Calculated properties

formula & space group & system & method & remark & result & observed \\
\hline
Ti$_2$NbCo$_8$Al & Pmm2, No. 25 & Ni$_{Co}$ center (site 2 of 4), 1 in 16 & r2SCAN meta-GGA & doubtful & D(E) averaged from about 0.4 eV below to about 0.4 eV above E$_F$ 1.036 states/eV per atom; spin polarization near E$_F$ -27.69 %; net μ$_{spin}$ per cell 17.86 μB; max. atomic spin moment m$_s$ 1.615 μB & - \\
SnSi$_4$CGe$_4$ & Cm, No. 8 & - & vdW-DF-cx & - & D(E) averaged from about 0.4 eV below to about 0.4 eV above E$_F$ 0.110 states/eV per atom & - \\
BaTlSiH(11$\bar{2}$0) surface & P3m1, No. 156 & 11.3 Å film & GGA-PBEsol & - & film thickness (nucleus to nucleus) 11.44 angstrom; shortest interatomic distance d$_{min}$ 1.848 angstrom & - \\
ordered Cd$_{0.5}$Hg$_{0.5}$Se(11$\bar{2}$0) surface & P3m1, No. 156 & 6.6 Å film & GGA-PBE & - & calculated direct band gap 1.325 eV & - \\
scheelite-type ZrSiO$_4$(001) surface & - & 7.8 Å film & GGA-PBE & - & CBM depth below vacuum 3.26 eV & - \\
rutile RhO$_2$(100) surface & - & 11.2 Å film & GGA-PBE & doubtful: it includes the strain energy of another functional's geometry & surface energy 1.48 J/m2 & - \\
MnFe$_2$Ni$_9$ & P$\bar{3}$m1, No. 164 & - & MACE-MPA-0 (machine-learned potential) & - & G$_H$ 100.9 GPa; modulus of elasticity (Hill average) 260.2 GPa; elastic stiffness coefficient c$_{11}$ 361.3 GPa; elastic stiffness coefficient c$_{12}$ 139.4 GPa; elastic stiffness coefficient c$_{13}$ 116.7 GPa; elastic stiffness coefficient c$_{33}$ 380.9 GPa & - \\
In4Al2As3Sb3 & P3m1 & Sn substituting for Sb (site 3 of 3), 1 in 9 & GGA-PBEsol & - & unit-cell parameter a 4.365 angstrom; length of lattice vector c 21.52 angstrom; mean dopant-site bond length (CN = 4) 2.672 angstrom; lattice volume change on a per-atom basis -0.044 % & - \\
MoReS$_2$Te$_2$(110) surface & Imm2, No. 44 & 10.0 Å film & GGA-PBEsol & - & calculated electronic band gap 0.17 eV & - \\
NiSi & Pmmn & (010) surface, 6.5 Å film & r2SCAN meta-GGA & - & WF 4.91 eV & NiSi (Pnma): work function = 4.84 eV \\
Li4BaP2 & I41/amd & - & GGA-PBEsol & - & cell volume per atom 24.5 Å^3/atom & - \\
wurtzite CuH(10$\bar{1}$0) surface & - & 12.2 Å film & GGA-PBEsol & - & film thickness (nucleus to nucleus) 10.99 angstrom; shortest interatomic distance d$_{min}$ 1.650 angstrom & - \\
body-centered tetragonal C & - & - & HSE06 hybrid DFT & - & calculated electronic band gap 3.47 eV & C (diamond, Fd-3m): band gap = 5.4 eV (300 K) \\
wurtzite AlN & P63mc & (10-10) surface, 8.1 Å film & rVV10 & - & ionization energy 5.81 eV & AlN (P63mc): ionisation energy = 9.5 eV (air-exposed epitaxial film, unchanged after sputter and anneal, synchrotron ARUPS) \\
NaInTe2 & I4/mcm & (101) surface, 5.4 Å film & GGA-PBEsol & - & mean nearest-neighbour distance 2.892 angstrom; film thickness (nucleus to nucleus) 4.485 angstrom; shortest interatomic distance d$_{min}$ 2.786 angstrom & - \\
ordered Hf$_{1.5}$Ti$_{0.5}$SiC$_3$ & P31m, No. 157 & - & DFT-LDA & - & cell volume per atom 12.7 Å^3/atom & - \\
InAl3NAs3 & Cm & neutral In-on-As antisite (site 1 of 2), 32-atom cell, from the pure elements & PET-OMat-S (machine-learned potential) & - & E$_f$ 2.48 eV & - \\
ordered In$_{0.6}$Al$_{0.4}$P$_{0.4}$As$_{0.6}$ & R3m, No. 160 & - & SevenNet-l3i5+D3(BJ) (machine-learned potential) & - & G$_H$ 29.80 GPa; modulus of elasticity (Hill average) 77.27 GPa; elastic stiffness coefficient c$_{11}$ 108.0 GPa; elastic stiffness coefficient c$_{12}$ 42.10 GPa; elastic stiffness coefficient c$_{13}$ 39.01 GPa; elastic stiffness coefficient c$_{33}$ 113.6 GPa & - \\
Ti$_3$CrN$_4$ & P4/mmm, No. 123 & C$_{N}$ center (next to 6 Ti), 1 in 16 & r2SCAN meta-GGA & - & unit-cell parameter a 2.992 angstrom; length of lattice vector c 8.438 angstrom; mean dopant-site bond length (CN = 6) 2.093 angstrom; lattice volume change on a per-atom basis 0.399 % & - \\
CuO(101) surface & P4$_2$/mmc, No. 131 & 7.6 Å film & PBE+D3(BJ) & - & D(E) averaged from about 0.2 eV below to about 0.2 eV above E$_F$ 0.671 states/eV per atom & - \\
α-NaAlO$_2$ & R$\bar{3}$m, No. 166 & neutral V$_{Al}$ center, under +1.2% of biaxial strain in the (0001) plane (on the ordered crystal's own axes), 28-atom cell, from the pure elements & SevenNet-0 (machine-learned potential) & - & E$_f$ 11.37 eV & - \\
La2BiO2 & I4/mmm & neutral La vacancy, 25-atom cell & r2SCAN meta-GGA & - & average outward relaxation of the first-neighbor shell around the defect 0.179 angstrom; largest displacement magnitude among host-lattice atoms 0.456 angstrom & - \\
trigonal Se & - & - & rev-vdW-DF2 & - & conduction-band effective mass 0.09 m₀ & - \\
Ni3In2Sb2 & C2/m & - & r2SCAN meta-GGA & - & shortest interatomic distance d$_{min}$ 2.486 angstrom & - \\
Li$_{21}$Al$_2$Ga$_{12}$ & P1, No. 1 & middle pair & PET-MAD-S 1.6 (machine-learned potential) & - & energy of the pair relative to the two isolated defects -0.003 eV & - \\
Lu & P63/mmc & (0001) surface, 13.4 Å film & r2SCAN+SOC & - & WF 3.47 eV & Lu (P63/mmc): work function = 3.3 eV (experimental value quoted from Michaelson's 1977 compilation) \\
SnO & - & In$_{Sn}$ center in a sheet, 25% In & PW91 & doubtful & D(E) averaged from about 0.4 eV below to about 0.4 eV above E$_F$ 0.355 states/eV per atom & - \\
PdNiGe$_2$(100) surface & Pmn2$_1$, No. 31 & 5.3 Å film & GGA-PBEsol & - & WF 4.44 eV & - \\
ordered Zn$_{0.375}$Cd$_{0.625}$S$_{0.5}$Se$_{0.25}$Te$_{0.25}$ & Cm, No. 8 & - & GGA-PBEsol & doubtful: the gap is so narrow that the bands may be inverted & m$_h$* (harmonic average over directions) 0.179 m₀ & - \\
zinc-blende InP & F-43m & (110) surface, 16.9 Å film & GGA-PBEsol & - & ionization energy 5.18 eV & ionisation energy = 5.85 eV ((110) face, photoemission) \\
skutterudite RhSb$_3$(110) surface & - & 16.3 Å film & r2SCAN meta-GGA & - & calculated electronic band gap 0.00 eV & - \\
ordered In$_{0.5}$Al$_{0.5}$As$_{0.5}$Sb$_{0.5}$ & R3m, No. 160 & Si$_{As}$ center, 14.3% Si & r2SCAN meta-GGA & - & unit-cell parameter a 3.916 angstrom; length of lattice vector c 20.89 angstrom; mean dopant-site bond length (CN = 6) 2.688 angstrom; lattice volume change on a per-atom basis -0.382 % & - \\